We ran CHGNet 0.3.0 (machine-learned potential) on InP ((001) in-plane biaxial strain of +1%) and found that its volume is 26.5 Å³ per atom. In the lab, unstrained InP (F-43m) shows a volume of 25.27 Å³/atom (diffraction).
We ran PBE on WN (No. 194) and found that its volume is 10.2 Å³ per atom. In the lab, WN (P-6m2) shows a volume of 10.23 Å³/atom (diffraction).
We ran r2SCAN on rock-salt MgSe and found that its volume is 20.4 Å³ per atom.
When Pb3HfZrTiO9 (No. 156) ((0001) in-plane biaxial strain of +1%) is calculated with PBEsol, the volume is 13.7 Å³ per atom.
When TaW3Si3Ge (No. 25) is calculated with PBEsol, the volume is 15.0 Å³ per atom.
When MgPtAgGa (No. 216) (under 4 GPa) is calculated with optB88-vdW, the volume is 16.3 Å³ per atom.
We ran PBEsol on Ta3Nb2C5 (Cm) (+1% uniaxial strain along [001]) and found that its volume is 11.4 Å³ per atom.
When β-quartz SiO2 (uniaxial strain ∥ [1-100]: +0.75%) is calculated with PET-OMAD-S (machine-learned potential), the volume is 13.9 Å³ per atom. Experimentally, unstrained SiO2 (P6222) has a volume of 13.23 Å³/atom (diffraction).